formula & symmetry & case & measured & functional & remark & result \\
\hline
Na2HgSnSe4 & I-42m & - & - & HLE16 & - & average ε∞ 6.035; long-wavelength index of refraction (isotropic average) 2.457 \\
K2UO4 & I4/mmm & +2% (100) biaxial strain & - & AK13 & - & average ε∞ 3.463; long-wavelength index of refraction (isotropic average) 1.861 \\
RbGaBr6 & P1 & - & - & EV93 & - & average ε∞ 2.906; long-wavelength index of refraction (isotropic average) 1.705 \\
Pb3GeO5 & P-43m & - & - & AK13 & - & average ε∞ 5.343; long-wavelength index of refraction (isotropic average) 2.312; birefringence (ne − no) 0.000 \\
BaTiSe3 & P3m1 & +3% shear, axes [0001] and [11-20] & unstrained BaTiSe3 (P31c): refractive index = 4.1 (along c, polarised FTIR with ellipsometry) & DFT (PBEsol) & doubtful & average ε∞ 15.74; long-wavelength index of refraction (isotropic average) 3.968 \\
TiSiO4 & Cmmm & in the unit cell of GeSiO4 & - & DFT (PBEsol) & doubtful & average ε∞ 5.591; long-wavelength index of refraction (isotropic average) 2.365 \\
InGaAl2N4 & P3m1 & - & - & DFT (PBEsol) & doubtful & average ε∞ 5.873; long-wavelength index of refraction (isotropic average) 2.424 \\
Ba3OS2 & P-3m1 & P3m1 ordering, 17% unlike pairs & - & DFT (PBEsol) & - & average ε∞ 4.983; long-wavelength index of refraction (isotropic average) 2.232 \\